DFT results

| Formula | Space group | Case | Method | Remark | Result | experiment |
|---|---|---|---|---|---|---|
| cubic CaGa₅ | F4̄3m, #216 | - | PW91 | - | D(EF) 0.593 states/eV per atom | - |
| CaInAs | P-62m | - | PBE | - | D(EF) 0.523 states/eV per atom | - |
| trigonal LaTiY₂O₆ | P3m1, #156 | - | PBE | - | D(EF) 0.251 states/eV per atom; spin polarization near EF 100 %; largest on-site spin moment 0.866 μ_B | - |
| CaCu5-type LaCu5 | P6/mmm | - | PBEsol | - | D(EF) 0.640 states/eV per atom | - |
| WTiCN | P-3m1 | +1.5% biaxial strain in the (0001) plane, other dimensions held | PBEsol | - | D(EF) 0.694 states/eV per atom; strain-induced change in total energy 9.029 meV per atom; mean in-plane stress (negative in compression) 9.446 GPa | - |
| PbSiGe2 | P3m1 | - | LDA | - | D(EF) 0.235 states/eV per atom; mean Fermi velocity ⟨vF⟩ 4.357 10⁵ m/s | - |
| HfCl3 | C2/m | - | LDA | - | D(EF) 0.737 states/eV per atom | - |
| WVO4 | Cmmm | - | PBE | - | D(EF) 0.424 states/eV per atom; spin polarization near EF 67.10 %; largest on-site spin moment 1.362 μ_B | - |
| orthorhombic HfNbN₂ | Pmmn, #59 | - | PBE | - | D(EF) 0.298 states/eV per atom | - |
| FeB | Pnma | - | PBEsol | - | D(EF) 0.818 states/eV per atom; spin polarization near EF -80.24 %; largest on-site spin moment 1.125 μ_B | ordered moment = 1.1 μB (for Fe, 4 K, magnetisation) |
| MgCuSe2 | P3m1 | +4.5% shear strain between [11-20] and [0001] | PBE | - | D(EF) 0.610 states/eV per atom; mean Fermi velocity ⟨vF⟩ 3.204 10⁵ m/s; strain-induced change in total energy 1.105 meV per atom; τ_shear 0.333 GPa | - |
| cubic CaCu₅ | F4̄3m, #216 | - | PBEsol | doubtful: the k-mesh, or the interpolation on it, may be too coarse | D(EF) 0.572 states/eV per atom | - |